Computed values

r2SCAN+rVV10 run on TiMoS2Se2 in P-6m2 (remark: without LO-TO splitting) finished: highest Γ-point phonon frequency = 401 1/cm
DFT (PBEsol) run on La2AlTe in Cmcm (remark: without LO-TO splitting) finished: highest Γ-point phonon frequency = 277 1/cm
PET-MAD-S 1.6 (machine-learned potential) run on tetragonal NiPtCu8 in P4/m, #83, biaxially strained by -0.8% in the (001) plane (remark: without LO-TO splitting) finished: highest Γ-point phonon frequency = 244 1/cm
r2SCAN+D3(BJ) run on Ta2NbTiS8 in Pmm2 (remark: without LO-TO splitting) finished: highest Γ-point phonon frequency = 402 1/cm
hybrid DFT (HSE06) run on V6CN5 in P-3m1 (remark: without LO-TO splitting) finished: highest Γ-point phonon frequency = 748 1/cm
DFT (PBEsol) run on tetragonal MgSc2In in P4/mmm, #123 (remark: without LO-TO splitting) finished: highest Γ-point phonon frequency = 267 1/cm
HSE06+D3 run on ZnSiS3 in R-3 (remark: without LO-TO splitting) finished: highest Γ-point phonon frequency = 499 1/cm
DFT (PBEsol) run on trigonal BaMgCu2V2O8 in P-3, #147 (remark: without LO-TO splitting) finished: highest Γ-point phonon frequency = 835 1/cm
DFT (r2SCAN) run on hexagonal Ni3InSn2 in P6/mmm, #191, biaxially strained by +3% in the (0001) plane (remark: without LO-TO splitting) finished: highest Γ-point phonon frequency = 246 1/cm
r2SCAN+D3(BJ) run on rhombohedral InGaS2 in R3m, #160, under uniaxial strain of -1% in the [0001] direction (remark: without LO-TO splitting) finished: highest Γ-point phonon frequency = 340 1/cm
DFT (PBEsol) run on hexagonal MnO in P63mc, #186 (remark: not the ground state; without LO-TO splitting) finished: highest Γ-point phonon frequency = 425 1/cm [experimental value: MnO (antiferromagnetic, rhombohedrally distorted rocksalt, Fm-3m): highest zone-centre phonon = 292 cm⁻¹ (single crystal, 5 K, far-infrared reflectivity)]
DFT (r2SCAN) run on rhombohedral InAlO3 in R-3, #148 (remark: without LO-TO splitting) finished: highest Γ-point phonon frequency = 694 1/cm
DFT (PBEsol) run on orthorhombic MgSnAs2 in Pna21, #33, lattice parameters set to MgGeAs2 values (remark: without LO-TO splitting) finished: highest Γ-point phonon frequency = 345 1/cm
hybrid DFT (HSE06) run on tetragonal Ru2HfGe2 in I4/mmm, #139 (remark: without LO-TO splitting) finished: highest Γ-point phonon frequency = 325 1/cm
MACE-MPA-0 (machine-learned potential) run on orthorhombic TaCuAl in Imma, #74 (remark: without LO-TO splitting) finished: highest Γ-point phonon frequency = 438 1/cm
DFT (PBEsol) run on CdGa4P4Se in R3m, on the lattice of CdGa4As4Se (remark: without LO-TO splitting) finished: highest Γ-point phonon frequency = 333 1/cm
DFT (r2SCAN) run on tetragonal Cs5CuO2Te in P4/mmm, #123, under an applied pressure of 1.5 GPa (remark: without LO-TO splitting) finished: highest Γ-point phonon frequency = 634 1/cm
PET-OMAD-S (machine-learned potential) run on Al2GaAs3 in R3 (remark: without LO-TO splitting) finished: highest Γ-point phonon frequency = 349 1/cm
DFT (PBEsol) run on tetragonal Ba4PTe2I in I4/mmm, #139 (remark: without LO-TO splitting) finished: highest Γ-point phonon frequency = 224 1/cm
DFT (r2SCAN) run on cubic CdRhNiHg in F-43m, #216, lattice parameters set to CdRhNiIn values (remark: without LO-TO splitting) finished: highest Γ-point phonon frequency = 188 1/cm
GFN1-xTB (tight binding) run on cubic W in Pm-3n, #223, under biaxial strain of +2.4% in the (110) plane, other dimensions fixed (remark: without LO-TO splitting) finished: highest Γ-point phonon frequency = 332 1/cm
r2SCAN+D3(BJ) run on Cu2SiO3 in Cmc21, -1.6% biaxial strain in the (100) plane (remark: without LO-TO splitting) finished: highest Γ-point phonon frequency = 1158 1/cm
DFT (PBEsol) run on K2NiF4-type Ba2SnO4, under uniaxial strain of -1% in the [110] direction (remark: without LO-TO splitting) finished: highest Γ-point phonon frequency = 618 1/cm
PET-OMat-S (machine-learned potential) run on B8 AlAs, under uniaxial strain of -1% in the [0001] direction (remark: without LO-TO splitting) finished: highest Γ-point phonon frequency = 339 1/cm [experimental value: unstrained AlAs (zinc blende, F-43m): highest zone-centre phonon = 363 cm⁻¹ (Raman)]
DFT (PBEsol) run on BaIn2TeSe3 in C2, -3% biaxial strain in the (100) plane, other dimensions held (remark: without LO-TO splitting) finished: highest Γ-point phonon frequency = 231 1/cm
rVV10 run on 2H-MoTe2 in P63/mmc, -0.5% uniaxial strain along [1-100] (remark: without LO-TO splitting) finished: highest Γ-point phonon frequency = 273 1/cm [experimental value: unstrained MoTe2 (P63/mmc): highest zone-centre phonon = 290 cm⁻¹ (micro-Raman)]
DFT (PBEsol) run on rhombohedral ZnGa4As4S in R3m, #160 (remark: without LO-TO splitting) finished: highest Γ-point phonon frequency = 337 1/cm
MACE-MPA-0 (machine-learned potential) run on MgCu2Al3 in P4/mmm (remark: doubtful: it relaxed to a cell whose proportions differ from the given one's by over 8%; without LO-TO splitting) finished: highest Γ-point phonon frequency = 258 1/cm
DFT (r2SCAN) run on trigonal Hg4SiGe3Te4 in P3m1, #156, under biaxial strain of -2.25% in the (0001) plane, other dimensions fixed (remark: without LO-TO splitting) finished: highest Γ-point phonon frequency = 233 1/cm
DFT (PBEsol) run on hexagonal SrMgGa4 in P6/mmm, #191 (remark: without LO-TO splitting) finished: highest Γ-point phonon frequency = 211 1/cm
PET-OMAD-S (machine-learned potential) run on monoclinic Zn2HgBiI3 in Pm, #6 (remark: doubtful: it relaxed to a cell whose proportions differ from the given one's by over 8%; without LO-TO splitting) finished: highest Γ-point phonon frequency = 199 1/cm
rVV10 run on SnGe2S5Te in P1 (remark: without LO-TO splitting) finished: highest Γ-point phonon frequency = 314 1/cm